[r²SCAN+SOC] RuPt4 (I4/m, no. 87): theoretical band gap = 0.00 eV
[HISS+SOC] BiSbTe3 (P2/m, no. 10), at 1.5 GPa (remark: doubtful: the k-points may have missed a band edge, or a crossing of bands): theoretical band gap = 0.29 eV
[DD-RSH-CAM] CuGaSnSe4 (I-4), on the lattice of CuAlSnSe4: theoretical band gap = 1.66 eV; vs lab value: unstrained CuGaSnSe4 (tetragonal): band gap = 1.42 eV
[r²SCAN+D3(BJ)-ATM+SOC] RbAg2RhF6 (R-3), +0.8% biaxial strain in the (11-20) plane: theoretical band gap = 2.08 eV
[HSE06] TiNbZn (Imm2, no. 44): theoretical band gap = 0.00 eV
[evGW0@r²SCAN] GaAl2N3 (Cmc2_1, no. 36), on the lattice of InAl2N3: theoretical band gap = 4.41 eV; vs lab value: GaAl2N3 (alloy, P63mc): band gap = 4.87 eV (film, optical transmittance and reflectance)
[DD-PBE0] ilmenite MgTiO3, -2.4% uniaxial strain along [1-100]: theoretical band gap = 5.74 eV; vs lab value: unstrained MgTiO3 (geikielite, R-3): band gap = 3.7 eV
[HLE16] Li2MgTiSe4 (P2/m, no. 10), on the lattice of Li2MgZrSe4: theoretical band gap = 0.36 eV